- Mn3MoO6 [R3]: r2SCAN+U, by a search for non-collinear orders net moment μ_net with unconstrained spin directions 5.00 μB per formula unit
- KCON [R-3c]: r2SCAN+rVV10 magnetic moment per atom 0.00 μ_B/atom
- sodium orthosilicate [P-421c]: r2SCAN density ρ 2.78 g/cc, energy relative to competing phases 50 meV/atom, cohesive energy of the solid 4.49 eV per atom [experimental value: Na4SiO4 (P-1): density 2.5 g/cm³]
- bismuth chromite [R3c]: r2SCAN+U maximum local moment m_max 2.40 μ_B, magnetisation μ0M 0.00 T, energy of the lowest non-ferromagnetic order relative to the ferromagnetic state -17 meV per magnetic atom [experimental value: BiCrO3 (C2/c): saturation moment per atom 0.01 μB (in a saturating field, approximate weak net moment of antiferromagnet, below 120 K); BiCrO3 (monoclinic distorted perovskite, C2/c): ordered moment 2.55 μB (powder, for Cr, neutron diffraction)]
- CsVF3 [P63/mmc]: r2SCAN+rVV10 mean atomic volume 17.4 A^3/atom
- As5O6F3 [R3]: PBE mean atomic volume 27.3 A^3/atom
- MoPtSi [P-62m]: PBE density ρ 11.96 g/cc, energy relative to competing phases 81 meV/atom, cohesive energy of the solid 5.93 eV per atom, density of states at the Fermi energy 0.77 per eV per atom
- ZnFe3O4 [P42/mmc]: r2SCAN+U density ρ 5.08 g/cc
- NbMoIr2 [Pmm2]: r2SCAN density ρ 15.56 g/cc, energy relative to competing phases 62 meV/atom, cohesive energy of the solid 7.00 eV per atom, density of states at the Fermi energy 0.87 per eV per atom
- ScAgSn [F-43m]: r2SCAN density ρ 6.63 g/cc, cohesive energy of the solid 3.86 eV per atom, density of states at the Fermi energy 0.12 per eV per atom
- Cs2Rb2KF5 [P42/m]: an optimally tuned hybrid (PBE-based, with a spin-orbit correction) computed Eg,dir − Eg,fund (OT hybrid functional) 0.00 eV
- La2FeGa10 [I4/mmm]: r2SCAN ΔHf -0.46 eV per atom
- BePdF6 [C2]: r2SCAN energy required to liberate one F2 molecule 1.76 eV per molecule, first-step weight loss due to F2 release 8.3 %
- aluminum oxyfluoride [Pnma]: HSE06 mean atomic volume 10.2 A^3/atom
- Fe2CoGa [F-43m]: r2SCAN bulk elastic modulus 172 GPa
- HfNiBe [Cmcm]: r2SCAN ΔHf -0.35 eV per atom
- Hg2FePd3Se6 [P-3m1]: r2SCAN ΔHf -0.35 eV per atom
- LiTa2S4 [P-6m2]: r2SCAN magnetic moment per atom 0.05 μ_B/atom
- K2Cu3Cl2F6 [R-3m]: r2SCAN+rVV10 computed bandgap energy 0.56 eV
- BaHgSe2 [Pbcm]: r2SCAN+rVV10 mean atomic volume 30.5 A^3/atom [experimental value: BaHgSe2 (Pmc21): volume 30.76 Å³/atom (153 K, diffraction)]
- vanadium oxyhydroxide [Pnma]: r2SCAN+U maximum local moment m_max 1.53 μ_B, magnetisation μ0M 0.66 T, energy of the lowest non-ferromagnetic order relative to the ferromagnetic state 4 meV per magnetic atom
- SrEuPI [C2/m]: r2SCAN+U, with Eu²⁺ and U = 5 eV energy position of the first unoccupied 4f state from r²SCAN+U 9.8 eV, position of the highest occupied 4f level (r2SCAN+U) -0.5 eV
- Ba2SrI6 [P-3]: r2SCAN+rVV10 mean atomic volume 41.4 A^3/atom
- LaMn2Ge2 [I4/mmm]: r2SCAN density ρ 6.61 g/cc, density of states at the Fermi energy 0.36 per eV per atom
- chromium vanadate [Cmmm]: r2SCAN+U maximum local moment m_max 2.22 μ_B, magnetisation μ0M 0.60 T, absolute spin polarisation at the Fermi level 100 %, energy of the lowest non-ferromagnetic order relative to the ferromagnetic state 17 meV per magnetic atom [experimental value: CrVO4 (Cmcm): ordered moment 2.1 μB (for Cr, 4.2 K)]
- Co3Si [P63/mmc]: r2SCAN density ρ 8.03 g/cc, energy relative to competing phases 98 meV/atom, cohesive energy of the solid 4.86 eV per atom, density of states at the Fermi energy 0.57 per eV per atom
- ZrPd4Cd3 [Im-3m]: r2SCAN bulk elastic modulus 135 GPa
- Cs3FeCl5 [I4/mcm]: r2SCAN+U+rVV10 mean atomic volume 33.5 A^3/atom
- cubic perovskite cesium lead fluoride: HSE06 magnetic moment per atom 0.00 μ_B/atom
- BeCr2S4 [Imma]: r2SCAN ΔHf -1.05 eV per atom
- Cs3InH6 [R-3m]: r2SCAN energy relative to competing phases 34 meV/atom
- ThZnSnO [P4/nmm]: r2SCAN shear elastic modulus 46 GPa, elastic modulus (E) 119 GPa